PET-OMAD-S (machine-learned potential) run on trigonal WGeSi₂O₈ in P3 (remark: without LO-TO splitting) finished: highest-frequency Γ mode without LO–TO splitting = 1079 cm^-1
optB88-vdW run on orthorhombic ordered Sn₀.₅Si₀.₅C in Pmm2 finished: average DOS within approximately ±0.2 eV of the Fermi level = 0.324 states/eV per atom, average Fermi velocity = 6.145 10⁵ m/s
r2SCAN meta-GGA run on tetragonal Al₃CuCo₂ in P4/mmm, +0.75% isotropic strain within the (100) plane finished: c lattice constant = 8.927 Å, density = 6.107 g cm⁻³, average nearest-neighbour interatomic distance = 2.471 Å, shortest Co–X distance (X in the first shell) = 2.448 Å, longest Co bond length in the first coordination shell = 2.464 Å, relative change in the (100) interplanar spacing = -0.599 %
r2SCAN meta-GGA run on triclinic NiCoPd₂Sb₈ in P1̄ finished: cell volume per atom = 21.7 Å³/atom
DFT (PBEsol) run on tetragonal Ga₃Co₄V in I4/mmm finished: calculated E_g = 0.00 eV
PET-OMat-S (machine-learned potential) run on HfNbCGe in P-3m1, -1.2% biaxial strain in the (11-20) plane finished: cell volume per atom = 15.0 Å³/atom
DFT (PBEsol) run on monoclinic FePSe in P2₁/c, ε_[001] = -1.5%, uniaxial (remark: doubtful: the gap is so narrow that the bands may be inverted) finished: harmonic mean of the directional hole effective masses = 0.950 m₀
HSE06 hybrid DFT run on tetragonal MgLi₂SiS₄ in I4̄, (001) in-plane biaxial strain of +2%, no out-of-plane cell relaxation finished: calculated smallest direct gap = 4.769 eV, average of the two in-plane principal stresses (tension taken as positive) = 1.670 GPa
mBEEF run on rhombohedral AgAuO₂ in R3̄m, cell parameters taken from ScAgO₂ finished: average DOS within approximately ±0.2 eV of the Fermi level = 0.618 states/eV per atom, average Fermi velocity = 2.401 10⁵ m/s
PBEsol+SOC run on tetragonal LiEuTeF in P4/nmm finished: total magnetic moment per atom = 1.74 Bohr magnetons per atom
rVV10 run on triclinic C₆H₈N₁₀O₁₀ in P1̄, pressurized to 1.5 GPa (remark: doubtful) finished: harmonic mean of the directional hole effective masses = 2.636 m₀
revTPSS run on tetragonal Fe₂RuV in P4/mmm (remark: doubtful) finished: cell volume per atom = 11.8 Å³/atom
PET-OMAD-S (machine-learned potential) run on trigonal Ti₂Sn₂S₃Te₅ in P3m1 (remark: doubtful: it includes the strain energy of another functional's geometry) finished: ΔE_f = -0.39 eV/atom
r2SCAN meta-GGA run on Hf2ZrCo9 in R-3m finished: average DOS within approximately ±0.4 eV of the Fermi level = 1.419 states/eV per atom
r2SCAN meta-GGA run on monoclinic Si₅S₆ in C2/m finished: mean distance d_avg of the 5 nearest atoms from the S site = 2.537 Å
PET-OMAD-S (machine-learned potential) run on orthorhombic Ag₆Au₂As in Immm, cell parameters taken from Au₂Ag₆Sb finished: compression modulus = 94 GPa
r2SCAN meta-GGA run on cubic AlRuCrHf in F4̄3m, (111) in-plane biaxial strain of +2.4%, no out-of-plane cell relaxation finished: max. atomic spin moment m_s = 3.288 Bohr magnetons, strain energy per atom = 21.82 meV/atom, average of the two in-plane principal stresses (tension taken as positive) = 8.870 GPa
SevenNet-l3i5 (machine-learned potential) run on tetragonal AlPt₂Mg in P4/mmm finished: elastic constant C44 = 57.21 GPa, isotropic Poisson ratio (VRH) = 0.356, v_L (polycrystal) = 4.197 km s⁻¹, S-wave velocity of the polycrystalline material = 1.982 km s⁻¹, θ_D^el = 267.6 K
vdW-DF3-opt1 run on hexagonal diamond Si finished: cell volume per atom = 20.2 Å³/atom [experiment: Si (Fd-3m): volume 20.02 Å³/atom (298 K, diffraction)]
HSE06 hybrid DFT run on MgZnS2 in P-4m2, -0.75% biaxial strain in the (001) plane finished: calculated E_g = 3.80 eV
r2SCAN meta-GGA run on tetragonal Os₂PO₅ in I4₁/amd finished: cell volume per atom = 11.7 Å³/atom
DFT (PBEsol) run on HgZn4Te5 in R3m finished: ΔE_f = -0.33 eV/atom
r²SCAN+D3(BJ) run on monoclinic C₃H₆O in P2₁/c, pressurized to 1.5 GPa finished: a = 9.022 Å, lattice constant b = 3.839 Å, c lattice constant = 8.584 Å, density = 1.312 g cm⁻³, average nearest-neighbour interatomic distance = 1.105 Å, shortest O–X distance (X in the first shell) = 1.217 Å [experiment: C3H6O (P21/c): a = 9.464, c = 8.939 Å (3 K, neutron powder diffraction, on the paper's own axes)]
DFT (PBEsol) run on MnFe2Si in P42/mmc finished: ΔE_f = -0.33 eV/atom